Within vdW-DF-cx, gadolinium calcium oxoborate (space group Cm) is found to have a bulk elastic modulus of 104 GPa.

A15 Nb3Sn (space group Pm-3n) was studied in LDA, where its bulk elastic modulus equals 187 GPa. Experiment gives it a bulk modulus of 154 GPa (300 K).

beryllium (space group P6_3/mmc) was studied in revPBE, where its bulk elastic modulus equals 119 GPa. In the lab, it shows a bulk modulus of 119 GPa (isothermal).

Within BLYP, under hydrostatic pressure, orthorhombic lanthanum gallate (space group Pnma) is found to have a bulk elastic modulus of 138 GPa. Experimentally, it has a bulk modulus of 165 GPa (second-order Birch-Murnaghan fit to published V-P data).

ulexite (NaCaB5O6(OH)6·5H2O) was studied in revPBE+D3, where its bulk elastic modulus equals 36 GPa.

Within AM05, titanium aluminum carbide 312 MAX phase is found to have a bulk elastic modulus of 169 GPa. In experiments on Ti3AlC2 (P63/mmc), the bulk modulus is 165 GPa (sound velocities).

L12 scandium trialuminide was studied in r2SCAN, where its bulk elastic modulus equals 94 GPa. In the lab, it shows a bulk modulus of 91.5 GPa (L12 ordered cubic, 298 K).

Within vdW-DF3-opt2, ZrGeO4 (space group I41/a) is found to have a bulk elastic modulus of 217 GPa. In experiments on it, the bulk modulus is 238 GPa (high-pressure angle-dispersive powder X-ray diffraction).

Cd2SiO4 (space group Fddd) was studied in r2SCAN, Reuss's bound, as under hydrostatic pressure, where its bulk elastic modulus equals 123 GPa. Measurements on it find a bulk modulus of 119.5 GPa (thenardite structure, high-pressure structure refinement).

B20 CoSi (space group P213) was studied in HSEsol, where its bulk elastic modulus equals 271 GPa. When it is measured, the bulk modulus is 207 GPa.

PrFe4P12 (space group Im-3) was studied in PET-OMat, Reuss's bound at 300 K, on a structure that the potential relaxed and DFT didn't, where its bulk elastic modulus equals 143 GPa.

Within vdW-DF2, sylvanite AgAuTe4 is found to have a bulk elastic modulus of 24 GPa. As measured, it has a bulk modulus of 41.1 GPa (low-pressure monoclinic P2/c, single crystal, 300 K, high-pressure XRD).

terbium iron garnet (Tb3Fe5O12) was studied in RPBE, where its bulk elastic modulus equals 134 GPa.

Within HSEsol, hexagonal close-packed titanium is found to have a bulk elastic modulus of 133 GPa. As measured, Ti (P63/mmc) has a bulk modulus of 105.1 GPa (isothermal).

Within RPBE, rocksalt europium monosulfide (space group Fm-3m) is found to have a bulk elastic modulus of 45 GPa. Experimentally, it has a bulk modulus of 60 GPa.

CeSn3 (space group Pm-3m) was studied in PBEsol, Reuss's bound at 300 K, on the crystal relaxed again in that, where its bulk elastic modulus equals 66 GPa. When it is measured, the bulk modulus is 54 GPa.